triclinic C2H6N10O2 (P-1), (001) plane strained biaxially by +2%
functional: HSE06+D3
theoretical minimum direct band gap: 4.737 eV
strain energy: 0.697 meV atom⁻¹
average of the two in-plane principal stresses (tension taken as positive): 1.027 GPa

ScSb3Se4Te2 (Cm), -3% uniaxial strain along [010]
functional: revPBE0
theoretical minimum direct band gap: 1.915 eV

tetragonal SrSb4O6Br2 (I4/mmm)
functional: HSE06+D3(BJ)
theoretical minimum direct band gap: 1.669 eV
hole effective mass (harmonic mean over directions): 0.964 m_e

AgNCO (P21/m)
functional: TPSSh
theoretical minimum direct band gap: 4.097 eV

orthorhombic cadmium aluminate (CdAl2O4) (Imma), lattice parameters set to CdFe2O4 values
functional: PBEsol
theoretical minimum direct band gap: 1.663 eV

Cd4S3Se (Pm)
functional: HSE06
theoretical minimum direct band gap: 1.918 eV
hole effective mass (harmonic mean over directions): 0.421 m_e

triclinic Sc2Si4O11 (P-1), uniaxial [100] strain of +1.6%, laterally clamped
functional: DSH
theoretical minimum direct band gap: 8.426 eV

ZrTiS4 (P2/m)
functional: M08-SO
theoretical minimum direct band gap: 3.713 eV

Rb2PbF2I4 (I4/mmm)
functional: r²SCANh
theoretical minimum direct band gap: 1.258 eV

triclinic silica (SiO2) (P1)
functional: B3LYP
theoretical minimum direct band gap: 7.819 eV
expt.: SiO2 (P42/mnm): optical gap 8.75 eV (single crystal, 290 K, optical absorption threshold)

tetragonal Bi2CuAgO2Se2 (P-4m2)
functional: HSE06
theoretical minimum direct band gap: 1.335 eV
hole effective mass (harmonic mean over directions): 0.464 m_e

chalcopyrite-type zinc germanium phosphide, under uniaxial strain of +2% in the [110] direction
functional: PBEsol
theoretical minimum direct band gap: 1.050 eV
expt.: unstrained ZnGeP2 (chalcopyrite, I-42d): smallest direct gap 2.37 eV (300 K, A transition, pseudodirect material)

scheelite zirconium germanate, (001) plane strained biaxially by -1.5%
functional: r2SCAN
theoretical minimum direct band gap: 4.913 eV

triclinic C2F6Hg2O6S2 (P-1)
functional: DD-RSH-CAM
theoretical minimum direct band gap: 6.938 eV

rhombohedral MgB2GeO6 (R-3), pressurized to 2 GPa
functional: LDA
theoretical minimum direct band gap: 4.819 eV

orthorhombic TaGaPb4O8 (Cmmm), pressurized to 6 GPa
functional: HSE06
theoretical minimum direct band gap: 2.601 eV
hole effective mass (harmonic mean over directions): 0.521 m_e

monoclinic PbZrSr2O6 (C2/m)
functional: HSE06
theoretical minimum direct band gap: 3.933 eV

HP1-silicon disulfide, +2.4% [010]/[100] shear strain
functional: HSE06+D3
theoretical minimum direct band gap: 4.529 eV
hole effective mass (harmonic mean over directions): 1.546 m_e
strain energy: 0.238 meV atom⁻¹
shear stress τ: 0.134 GPa

triclinic C10H6S2 (P-1)
functional: HSE06+D3
theoretical minimum direct band gap: 3.367 eV

orthorhombic AgScCaTe3 (Cmcm), lattice parameters set to SrScAgTe3 values
functional: TASK
theoretical minimum direct band gap: 1.127 eV

HfSnO4 (Pmn21), +3% uniaxial strain along [001]
functional: HSE06@PBE
theoretical minimum direct band gap: 4.063 eV

monoclinic Al7P6Sb (Cm), under uniaxial strain of +1.5% in the [010] direction
functional: GLLB-SC
theoretical minimum direct band gap: 1.433 eV

orthorhombic Cd6SSe2Te3 (Pmm2)
functional: N12
theoretical minimum direct band gap: 0.508 eV

triclinic SnPbSe2 (P-1)
functional: TPSS
theoretical minimum direct band gap: 0.759 eV

rhombohedral AuLi3S2 (R32)
functional: HSE06
theoretical minimum direct band gap: 4.126 eV

SrBi2O4 (C2/m), -3% biaxial strain in the (100) plane, other dimensions held
functional: HSE06+D3
theoretical minimum direct band gap: 3.975 eV
strain energy: 11.66 meV atom⁻¹
average of the two in-plane principal stresses (tension taken as positive): -3.077 GPa

Pb2ZnWO6 (Fm-3m)
functional: HSE12s
theoretical minimum direct band gap: 4.037 eV

monoclinic ZnCd2PbSe4 (Cm), (010) plane strained biaxially by -0.8%
functional: HSE06
theoretical minimum direct band gap: 2.007 eV
strain energy: 0.886 meV atom⁻¹
average of the two in-plane principal stresses (tension taken as positive): -0.513 GPa

orthorhombic HgAgSI (Pmma)
functional: evGW0@r²SCAN
theoretical minimum direct band gap: 2.544 eV

orthorhombic Ag2KAsO4 (I222)
functional: HSE06
theoretical minimum direct band gap: 2.760 eV
hole effective mass (harmonic mean over directions): 1.130 m_e

rhombohedral CB4Cl6O (R3m), pressurized to 1.5 GPa
functional: GW (G0W0 from HSE06)
theoretical minimum direct band gap: 7.127 eV

rhombohedral BeK4AsP (R3m)
functional: HSE06
theoretical minimum direct band gap: 1.677 eV